DFT results

T′-phase neodymium copper oxide by MACE-MPA-0 (machine-learned potential) → V/N 14 Å^3/atom; vs observed: volume = 13.45 Å³/atom (20 K, diffraction)
TaSnTe4 [No. 10], isolated sheet, 2-layer stack by DFT-PBEsol (remark: doubtful: the k-mesh, or the interpolation on it, may be too coarse) → DOS within ~0.2 eV of E_F 0.311 states/eV per atom
In2AlNSb2 [No. 119] by DFT-PBEsol → DOS within ~0.2 eV of E_F 0.342 states/eV per atom
(101)-oriented phi-AgIn2 surface, 8.7 Å thick film by DFT-PBEsol → WF 4.1 eV